Simulation summary

- Ba3Nb6Si4O26 (P-62m): r2SCAN meta-GGA mean atomic volume 14 Å3/atom [measured: volume = 14.04 Å³/atom (diffraction)]
- Y2IrHg (No. 225): DFT (PBE) mean atomic volume 23 Å3/atom
- HfCoSn (No. 189): r2SCAN meta-GGA mean atomic volume 17 Å3/atom
- SrCu2P4 (Fddd): r2SCAN meta-GGA mean atomic volume 18 Å3/atom
- Cs2NbHO3 (Cm): r2SCAN meta-GGA mean atomic volume 19 Å3/atom
- Cs2TeI6 (No. 225): DFT (PBE) mean atomic volume 49 Å3/atom
- NaNi3GaO5 (No. 10): r2SCAN meta-GGA mean atomic volume 10 Å3/atom
- rock-salt YbO: r2SCAN meta-GGA mean atomic volume 14 Å3/atom [measured: volume = 14.35 Å³/atom (diffraction)]
- Sr2Ir3Al (No. 194): r2SCAN meta-GGA mean atomic volume 19 Å3/atom
- LiNiVO4 (Cmcm): r2SCAN+U mean atomic volume 10 Å3/atom
- RuRh4Ga5 (P4/m): r2SCAN meta-GGA mean atomic volume 13 Å3/atom
- NaBH4 (P42/nmc): r2SCAN meta-GGA mean atomic volume 9 Å3/atom
- NaPaF6 (No. 84): r2SCAN+rVV10 mean atomic volume 14 Å3/atom
- Nb2CBi (P-3m1): r2SCAN meta-GGA mean atomic volume 18 Å3/atom
- Mg4SnP4 (No. 215): r2SCAN meta-GGA mean atomic volume 23 Å3/atom
- LiMgTl2 (R-3m): r2SCAN meta-GGA mean atomic volume 24 Å3/atom